Calculated properties

AlN / MS2 / volume 10 Å³/atom [experiment: volume 10.43 Å³/atom (diffraction)]